Calculated properties

Formula & Symmetry & System & Theory & Remark & VBM depth below vacuum [eV] & experiment \\
\hline
CsCuAs & C2/m & (010) surface, 4.1 Å film & DFT-HSE06 & doubtful: this k-mesh is coarse for a metal & 3.14 & - \\
stibnite Sb$_2$S$_3$ & Pnma, orthorhombic & nanosheet, thickness 1 layer & r²SCAN+D3(BJ) & - & 5.62 & - \\
CsRbCaCl$_4$(100) surface & I4mm, tetragonal & 13.3 Å thick & GAM & - & 6.06 & - \\
Al$_3$As$_2$Sb(10$\bar{1}$0) surface & P6$_3$mc, hexagonal & 10.7 Å thick & HSE12s & - & 5.18 & - \\
CuIrS$_2$(11$\bar{2}$0) surface & R$\bar{3}$m, rhombohedral & 7.1 Å thick & DFT-r2SCAN & - & 5.32 & - \\
YInV$_2$O$_8$(100) surface & I$\bar{4}$m2, tetragonal & 7.0 Å thick & r²SCAN+D3(BJ)-ATM & - & 7.69 & - \\
RbKMgH4 & I4mm & (100) surface, 8.1 Å film & DFT-PBEsol & - & 3.47 & - \\
CdClI & P2$_1$/m, monoclinic & nanosheet, 3 layers thick & r²SCAN+D3(BJ) & - & 6.65 & - \\
Ga$_2$BP$_3$(010) surface & Cm, monoclinic & 16.3 Å thick & mBEEF & - & 5.60 & - \\
ZnBr2 & I-42d & (110) surface, 10.2 Å film & SOGGA & - & 6.98 & - \\
ordered Rb$_{0.5}$K$_{0.5}$Cl(110) surface & Fm$\bar{3}$m, cubic & 10.8 Å thick & DFT-PBEsol & - & 5.51 & - \\
In3Al2N2P3 & R3m & (11-20) surface, 7.6 Å film & optB88-vdW & - & 5.49 & - \\
Na$_3$BrI$_2$(100) surface & Immm, orthorhombic & 11.0 Å thick & DFT-HSE06 & - & 6.33 & - \\
MgO(11$\bar{2}$0) surface & P6$_3$mc, hexagonal & 4.9 Å thick & vdW-DF & - & 5.19 & MgO (Fm-3m): ionisation energy = 6.7 eV (MIES) \\
AgCu$_2$PSe$_4$(100) surface & I$\bar{4}$2m, tetragonal & 11.4 Å thick & DFT-HSE06 & - & 6.01 & - \\
CuCoS$_2$(11$\bar{2}$0) surface & R$\bar{3}$m, rhombohedral & 8.3 Å thick & DFT-r2SCAN & - & 5.53 & - \\
CsGaBr$_4$(100) surface & Pnma, orthorhombic & 6.1 Å thick & DFT-HSE06 & - & 7.81 & - \\
ScBi3Se6 & P21/m & (010) surface, 6.0 Å film & DFT-r2SCAN & - & 5.37 & - \\
ordered Rb$_{0.2}$K$_{0.8}$F(100) surface & C2/m, monoclinic & 11.0 Å thick & DFT-r2SCAN & - & 5.67 & - \\
NaTl2CrCl6 & P-3m1 & (10-10) surface, 17.9 Å film & HSE12s & - & 7.59 & - \\
Rb$_2$Se$_5$(010) surface & C2/m, monoclinic & 21.2 Å thick & DFT (LDA) & - & 4.49 & - \\
LiCrGe$_2$O$_6$(001) surface & C2/c, monoclinic & 10.2 Å thick & BEEF-vdW & - & 5.95 & - \\
ordered ZrS$_{1.5}$Se$_{0.5}$ & Pmn2$_1$, orthorhombic & nanosheet, 4 layers thick & r²SCAN+D3(BJ) & doubtful & 6.45 & ZrS1.5Se0.5 (alloy, P-3m1): ionisation energy = 6.74 eV ((001) face, photoemission threshold) \\
ZnCN2 & I-42d & (110) surface, 9.3 Å film & DFT-r2SCAN & - & 6.34 & - \\